Within PBEsol, α-sodium iridate is found to have a ΔE<sub>f</sub> of -1.2 eV/atom.
Within vdW-DF-cx, TlPbI<sub>3</sub> (thallium lead iodide) in Cmcm is found to have a ΔE<sub>f</sub> of -0.6 eV/atom.
Within RPBE, ZrTe<sub>3</sub>O<sub>8</sub> in Ia-3 is found to have a ΔE<sub>f</sub> of -1.5 eV/atom.
α-pentatantalum trisilicide in I4/mcm was studied in BEEF-vdW, where its ΔE<sub>f</sub> equals -0.6 eV/atom. As measured, it has a formation enthalpy of -334.7 kJ/mol (tetragonal, 298 K).
A15 Mo<sub>3</sub>Ga in Pm-3n was studied in optB86b-vdW, where its ΔE<sub>f</sub> equals -0.2 eV/atom. Measurements on it find a formation enthalpy of -66.4 kJ/mol, or -0.172 eV/atom (powder, high-temperature direct synthesis calorimetry).
Within optB88-vdW, Li3N in P6/mmm is found to have a ΔE<sub>f</sub> of -0.5 eV/atom. In the lab, it shows a formation enthalpy of -164.6 kJ/mol (298 K).
half-Heusler hafnium nickel tin in F-43m was studied in rVV10, where its ΔE<sub>f</sub> equals -0.6 eV/atom.
cubic La2O3 in Ia-3 was studied in B3LYP, where its ΔE<sub>f</sub> equals -3.8 eV/atom. Experiment gives La2O3 (A-type hexagonal, P-3m1) a formation enthalpy of -1793.7 kJ/mol.
VMoO5 in P4/n was studied in BEEF-vdW, where its ΔE<sub>f</sub> equals -2.2 eV/atom.
Heusler Co2TiAl in Fm-3m was studied in r2SCAN+rVV10, where its ΔE<sub>f</sub> equals -0.6 eV/atom. Experimentally, it has a formation enthalpy of -220 kJ/mol (powder, 298 K, high-temperature direct synthesis calorimetry).
Within revPBE, Na<sub>3</sub>WO<sub>4</sub>Cl in P4/nmm is found to have a ΔE<sub>f</sub> of -2.0 eV/atom.
Within vdW-DF2, Sc<sub>5</sub>Ga<sub>3</sub> in P6<sub>3</sub>/mcm is found to have a ΔE<sub>f</sub> of -0.4 eV/atom. Experiment gives it a formation enthalpy of -0.616 eV per atom (give or take 0.021, by high-temperature direct synthesis calorimetry).
Within rev-vdW-DF2, Sm2Ti2O5S2 in I4/mmm is found to have a ΔE<sub>f</sub> of -3.1 eV/atom.
Within B3LYP, orthopyroxene-type manganese metagermanate is found to have a ΔE<sub>f</sub> of -1.9 eV/atom.
Within r2SCAN+rVV10, rock-salt ScN in Fm-3m is found to have a ΔE<sub>f</sub> of -2.3 eV/atom. As measured, ScN (Fm-3m) has a formation enthalpy of -67.5 kcal/mol.
YAg in Pm-3m was studied in vdW-DF2, where its ΔE<sub>f</sub> equals -0.4 eV/atom. In experiments on it, the formation enthalpy is -53.6 kJ/mol.
Within LDA, NbS<sub>2</sub>Cl<sub>2</sub> in C2/m is found to have a ΔE<sub>f</sub> of -1.2 eV/atom.
Within HSEsol, Cu2Sb in P4/nmm is found to have a ΔE<sub>f</sub> of -0.1 eV/atom. Measurements on Cu2Sb (P4/nmm) find a formation enthalpy of -12 kJ/mol, or -0.04 eV/atom (thermochemical compilation).
Within AM05, cubic rubidium borohydride in F-43m is found to have a ΔE<sub>f</sub> of -0.3 eV/atom. In the lab, RbBH4 (face-centred cubic, Fm-3m) shows a formation enthalpy of -59 kcal/mol, or -0.426 eV/atom (298 K).
Within r²SCAN, chalcopyrite silver indium sulfide in I-42d is found to have a ΔE<sub>f</sub> of -0.6 eV/atom.
cubic perovskite thallium manganese chloride in Pm-3m was studied in rVV10, where its ΔE<sub>f</sub> equals -1.2 eV/atom.
Within MACE-MPA-0 (a learned potential that was trained on PBE), at its own relaxed structure and not DFT's, Heusler Rh<sub>2</sub>MnGe is found to have a ΔE<sub>f</sub> of -0.4 eV/atom.
Within revPBE+D3, Li<sub>2</sub>In<sub>2</sub>GeSe<sub>6</sub> in Cc is found to have a ΔE<sub>f</sub> of -0.7 eV/atom.
ferroelectric LiNbO3 in R3c was studied in LDA, where its ΔE<sub>f</sub> equals -2.9 eV/atom. In the lab, it shows a formation enthalpy of -1342 kJ/mol, or -2.782 eV/atom (rhombohedral, powder, 298 K, oxide melt solution calorimetry with thermochemical cycle).